Simulation summary

When Zr2CS (R3m) is calculated with PBEsol, the elastic tensor component C44 is 147.7 GPa, the Poisson's ratio (Hill) is 0.216, the polycrystalline longitudinal elastic wave velocity vl is 7.463 km/s, the polycrystalline shear wave velocity is 4.491 km/s and the Debye temperature ΘD from the average sound velocity is 599.6 K.
When Mg2HgZnSe4 (P3m1) is calculated with PET-OMat-S (machine-learned potential), the elastic tensor component C44 is 14.40 GPa, the Poisson's ratio (Hill) is 0.338, the polycrystalline longitudinal elastic wave velocity vl is 3.750 km/s, the polycrystalline shear wave velocity is 1.853 km/s and the Debye temperature ΘD from the average sound velocity is 206.4 K.
When TaAs (I41md) is calculated with PBEsol, the elastic tensor component C44 is 86.62 GPa, the largest normal-mode wavenumber at the simulation cell's Brillouin-zone center is 281.1 cm^-1, the Poisson's ratio (Hill) is 0.276, the polycrystalline longitudinal elastic wave velocity vl is 5.121 km/s, the polycrystalline shear wave velocity is 2.847 km/s and the Debye temperature ΘD from the average sound velocity is 366.5 K.
When In3PTe2 (I4/mmm) is calculated with MACE-MPA-0 (machine-learned potential) (remark: doubtful: it relaxed to a cell whose proportions differ from the given one's by over 8%), the elastic tensor component C44 is 15.47 GPa, the Poisson's ratio (Hill) is 0.286, the polycrystalline longitudinal elastic wave velocity vl is 3.142 km/s, the polycrystalline shear wave velocity is 1.721 km/s and the Debye temperature ΘD from the average sound velocity is 187.8 K.
When Hf2WNi (P4/mmm) is calculated with SevenNet-l3i5 (machine-learned potential), the elastic tensor component C44 is 33.02 GPa, the Poisson's ratio (Hill) is 0.400, the polycrystalline longitudinal elastic wave velocity vl is 3.833 km/s, the polycrystalline shear wave velocity is 1.565 km/s and the Debye temperature ΘD from the average sound velocity is 204.3 K.
We ran SevenNet-0 (machine-learned potential) on Ir2NbCd (P4/mmm) and found that its elastic tensor component C44 is 31.73 GPa, its Poisson's ratio (Hill) is 0.417, its polycrystalline longitudinal elastic wave velocity vl is 3.974 km/s, its polycrystalline shear wave velocity is 1.502 km/s and its Debye temperature ΘD from the average sound velocity is 198.9 K.
We ran PET-MAD-S 1.6 (machine-learned potential) on Cd4SSe2Te (P4mm) and found that its elastic tensor component C44 is 23.15 GPa, its Poisson's ratio (Hill) is 0.310, its polycrystalline longitudinal elastic wave velocity vl is 3.578 km/s, its polycrystalline shear wave velocity is 1.878 km/s and its Debye temperature ΘD from the average sound velocity is 216.9 K.
When RhNiZn2 (P4/mmm) is calculated with MACE-MPA-0 (machine-learned potential), the elastic tensor component C44 is 107.8 GPa, the Poisson's ratio (Hill) is 0.334, the polycrystalline longitudinal elastic wave velocity vl is 4.963 km/s, the polycrystalline shear wave velocity is 2.477 km/s and the Debye temperature ΘD from the average sound velocity is 351.3 K.
We ran HSE06 on Mo2WAl (Fm-3m) and found that its elastic tensor component C44 is 136.2 GPa, its Poisson's ratio (Hill) is 0.359, its polycrystalline longitudinal elastic wave velocity vl is 5.652 km/s, its polycrystalline shear wave velocity is 2.650 km/s and its Debye temperature ΘD from the average sound velocity is 358.3 K.
When AlTiIrTa (F-43m) is calculated with HSE06 (remark: not the ground state), the elastic tensor component C44 is 128.0 GPa, the maximum local spin moment is 1.830 μB, the Poisson's ratio (Hill) is 0.270, the polycrystalline longitudinal elastic wave velocity vl is 5.437 km/s, the polycrystalline shear wave velocity is 3.053 km/s and the Debye temperature ΘD from the average sound velocity is 404.9 K.
We ran PBEsol on Ba2CoIn (R3m) and found that its elastic tensor component C44 is 2.93 GPa.
When CoPt5 (P-62m) is calculated with SevenNet-0 (machine-learned potential), the elastic tensor component C44 is 35.82 GPa, the Poisson's ratio (Hill) is 0.414, the polycrystalline longitudinal elastic wave velocity vl is 3.888 km/s, the polycrystalline shear wave velocity is 1.487 km/s and the Debye temperature ΘD from the average sound velocity is 203.2 K.
When FeGa2Si (P63/mmc) is calculated with PET-OMat-S (machine-learned potential) (remark: doubtful: the cell is unstable against strain in DFT), the elastic tensor component C44 is 37.73 GPa, the Poisson's ratio (Hill) is 0.371, the polycrystalline longitudinal elastic wave velocity vl is 4.973 km/s, the polycrystalline shear wave velocity is 2.249 km/s and the Debye temperature ΘD from the average sound velocity is 314.1 K.
We ran Stillinger-Weber (force field) on Hg3CdSeTe3 (R3m) and found that its elastic tensor component C44 is 15.38 GPa, its Poisson's ratio (Hill) is 0.333, its polycrystalline longitudinal elastic wave velocity vl is 2.975 km/s, its polycrystalline shear wave velocity is 1.490 km/s and its Debye temperature ΘD from the average sound velocity is 156.3 K.
We ran SevenNet-l3i5 (machine-learned potential) on TiWSi3C5 (P3m1) and found that its elastic tensor component C44 is 34.19 GPa, its Poisson's ratio (Hill) is 0.352, its polycrystalline longitudinal elastic wave velocity vl is 7.201 km/s, its polycrystalline shear wave velocity is 3.437 km/s and its Debye temperature ΘD from the average sound velocity is 509.7 K.
We ran PET-OMAD-S (machine-learned potential) on Sn2Pb3SeTe4 (R3m) and found that its elastic tensor component C44 is 41.64 GPa, its Poisson's ratio (Hill) is 0.286, its polycrystalline longitudinal elastic wave velocity vl is 3.022 km/s, its polycrystalline shear wave velocity is 1.655 km/s and its Debye temperature ΘD from the average sound velocity is 174.1 K.
When Al3GaInSb5 (R3m) is calculated with PET-MAD-S 1.6 (machine-learned potential), the elastic tensor component C44 is 21.90 GPa, the Poisson's ratio (Hill) is 0.279, the Vickers hardness predicted by an empirical model is 3.787 GPa, the polycrystalline longitudinal elastic wave velocity vl is 4.141 km/s, the polycrystalline shear wave velocity is 2.294 km/s and the Debye temperature ΘD from the average sound velocity is 243.6 K.
We ran MACE-MPA-0 (machine-learned potential) on HfLa2BaO6 (R3) and found that its elastic tensor component C44 is 34.38 GPa, its Poisson's ratio (Hill) is 0.335, its polycrystalline longitudinal elastic wave velocity vl is 4.828 km/s, its polycrystalline shear wave velocity is 2.407 km/s and its Debye temperature ΘD from the average sound velocity is 311.1 K.
When Zn2HgMg2S5 (R3m) is calculated with PET-OMat-S (machine-learned potential), the elastic tensor component C44 is 18.52 GPa, the Poisson's ratio (Hill) is 0.333, the polycrystalline longitudinal elastic wave velocity vl is 4.680 km/s, the polycrystalline shear wave velocity is 2.341 km/s and the Debye temperature ΘD from the average sound velocity is 276.4 K.
We ran SevenNet-0 (machine-learned potential) on LiSnBi (R-3m) and found that its elastic tensor component C44 is 10.30 GPa, its Poisson's ratio (Hill) is 0.376, its polycrystalline longitudinal elastic wave velocity vl is 2.575 km/s, its polycrystalline shear wave velocity is 1.149 km/s and its Debye temperature ΘD from the average sound velocity is 126.3 K.
When ZrSiO4 (I41/amd) is calculated with PET-OMAD-S (machine-learned potential), the elastic tensor component C44 is 101.4 GPa, the Poisson's ratio (Hill) is 0.297, the polycrystalline longitudinal elastic wave velocity vl is 8.603 km/s, the polycrystalline shear wave velocity is 4.622 km/s and the Debye temperature ΘD from the average sound velocity is 692.9 K. Experimentally, it has a C44 of 113.3 GPa (zircon), a Poisson's ratio of 0.25 (zircon, 298 K), a longitudinal speed of sound of 8.935 km/s (zircon, single crystal, 298 K, Hill average from single-crystal elastic constants, ultrasonic pulse), a transverse speed of sound of 4.828 km/s (zircon, single crystal, 298 K, Hill average from single-crystal elastic constants, ultrasonic pulse) and a Debye temperature of 718 K (single crystal, from elastic constants, mean sound speed from measured single-crystal elastic constants).
We ran MACE-MPA-0+D3(BJ) (machine-learned potential) on AlAgTe2 (P3m1) and found that its elastic tensor component C44 is 3.74 GPa, its Poisson's ratio (Hill) is 0.429, its polycrystalline longitudinal elastic wave velocity vl is 3.294 km/s, its polycrystalline shear wave velocity is 1.164 km/s and its Debye temperature ΘD from the average sound velocity is 132.4 K.
We ran PET-OMAD-S (machine-learned potential) on Sn2W (I4/mcm) and found that its elastic tensor component C44 is 56.39 GPa, its Poisson's ratio (Hill) is 0.264, its polycrystalline longitudinal elastic wave velocity vl is 4.487 km/s, its polycrystalline shear wave velocity is 2.542 km/s and its Debye temperature ΘD from the average sound velocity is 307.6 K.
When Ga2In3P2Sb3 (R3m) is calculated with PBEsol, the elastic tensor component C44 is 23.73 GPa, the Poisson's ratio (Hill) is 0.294, the Vickers hardness predicted by an empirical model is 3.758 GPa, the polycrystalline longitudinal elastic wave velocity vl is 4.010 km/s, the polycrystalline shear wave velocity is 2.165 km/s and the Debye temperature ΘD from the average sound velocity is 235.6 K.
When CuAl2-type NiTa2 is calculated with PET-OMAD-S (machine-learned potential), the elastic tensor component C44 is 81.38 GPa, the Poisson's ratio (Hill) is 0.344, the polycrystalline longitudinal elastic wave velocity vl is 4.387 km/s, the polycrystalline shear wave velocity is 2.142 km/s and the Debye temperature ΘD from the average sound velocity is 289.1 K.
We ran PET-OMAD-S (machine-learned potential) on AgCuAl2S4 (I-4) and found that its elastic tensor component C44 is 30.70 GPa, its Poisson's ratio (Hill) is 0.361, its polycrystalline longitudinal elastic wave velocity vl is 5.443 km/s, its polycrystalline shear wave velocity is 2.539 km/s and its Debye temperature ΘD from the average sound velocity is 317.3 K.
When ZnAuYLa (P4mm) is calculated with MACE-MPA-0 (machine-learned potential), the elastic tensor component C44 is 26.66 GPa, the Poisson's ratio (Hill) is 0.314, the polycrystalline longitudinal elastic wave velocity vl is 3.370 km/s, the polycrystalline shear wave velocity is 1.755 km/s and the Debye temperature ΘD from the average sound velocity is 199.8 K.
When SnSi6C (P-42m) is calculated with PBEsol, the elastic tensor component C44 is 49.49 GPa, the Poisson's ratio (Hill) is 0.297, the Vickers hardness predicted by an empirical model is 6.831 GPa, the polycrystalline longitudinal elastic wave velocity vl is 6.833 km/s, the polycrystalline shear wave velocity is 3.671 km/s and the Debye temperature ΘD from the average sound velocity is 461.4 K.
We ran PET-MAD-S 1.6 (machine-learned potential) on Li3H2F (P-3m1) and found that its elastic tensor component C44 is 40.18 GPa, its Poisson's ratio (Hill) is 0.134, its polycrystalline longitudinal elastic wave velocity vl is 8.650 km/s, its polycrystalline shear wave velocity is 5.625 km/s and its Debye temperature ΘD from the average sound velocity is 916.6 K.
We ran PBEsol on stannite HgCu2SiTe4 and found that its elastic tensor component C44 is 31.53 GPa, its Poisson's ratio (Hill) is 0.322, its polycrystalline longitudinal elastic wave velocity vl is 3.626 km/s, its polycrystalline shear wave velocity is 1.857 km/s and its Debye temperature ΘD from the average sound velocity is 205.5 K.
We ran PET-OMat-S (machine-learned potential) on MgZn4SSe4 (R3m) and found that its elastic tensor component C44 is 21.05 GPa, its Poisson's ratio (Hill) is 0.300, its polycrystalline longitudinal elastic wave velocity vl is 4.447 km/s, its polycrystalline shear wave velocity is 2.377 km/s and its Debye temperature ΘD from the average sound velocity is 275.7 K.
We ran MACE-MPA-0 (machine-learned potential) on AlYAg (P63/mmc) and found that its elastic tensor component C44 is 36.34 GPa, its Poisson's ratio (Hill) is 0.259, its polycrystalline longitudinal elastic wave velocity vl is 4.348 km/s, its polycrystalline shear wave velocity is 2.481 km/s and its Debye temperature ΘD from the average sound velocity is 293.7 K.